* Zn4SSeTe2 in P3m1: Stillinger-Weber (force field) stiffness matrix element C44 27.25 GPa, Poisson's ratio from the Hill-averaged bulk and shear moduli 0.325, longitudinal acoustic velocity (polycrystalline average) 5.010 km/s, vt (polycrystal) 2.554 km/s, Debye temperature from elastic constants 291.6 K
* SrZnInAl2 in Imm2: PET-OMAD-S (machine-learned potential) polycrystalline shear modulus in the Voigt-Reuss-Hill approximation 33.59 GPa, modulus of elasticity (Hill average) 82.89 GPa, Poisson's ratio from the Hill-averaged bulk and shear moduli 0.234, longitudinal acoustic velocity (polycrystalline average) 4.468 km/s, vt (polycrystal) 2.634 km/s, Debye temperature from elastic constants 309.8 K
* Hg4ZnSe2Te3 in R3m: LAK (remark: doubtful: it includes the strain energy of another functional's geometry) ΔEf -0.12 eV atom⁻¹
* ZnNiP in I4/mmm: GGA-PBEsol stiffness matrix element C33 299.7 GPa, stiffness matrix element C44 60.98 GPa, Drude ħω_p (rms average over x, y and z) 4.376 eV, in-plane Drude plasma frequency 4.974 eV, intraband plasma energy for polarisation parallel to the c axis 2.822 eV, (ρλ)_avg over directions 16.56 10⁻¹⁶ Ω m²
* Gd2BiO2 in I4/mmm, +1% uniaxial deformation along [001]: GGA-PBEsol unit-cell parameter a 3.864 Å, unit cell dimension c 13.62 Å, ρ 9.071 g/cm3, average distance from each atom to its closest neighbor 2.505 Å, shortest bond length from Gd to its first coordination sphere 2.244 Å, largest Gd–ligand distance in the first coordination shell 2.244 Å; vs experiment: unstrained Gd2BiO2 (I4/mmm): a = 3.918 Å (powder)
* PdCu2Ag in P4/mmm: vdW-DF3-opt1 ΔEf -0.04 eV atom⁻¹
* Sr3CaO4 in P-43m: r²SCAN+D4 average volume per atom 20.5 Å^3/atom
* Rh3Zn2In in P4/mmm: PET-OMat-S (machine-learned potential) stiffness matrix element C44 84.44 GPa, Poisson's ratio from the Hill-averaged bulk and shear moduli 0.308, longitudinal acoustic velocity (polycrystalline average) 4.932 km/s, vt (polycrystal) 2.599 km/s, Debye temperature from elastic constants 352.1 K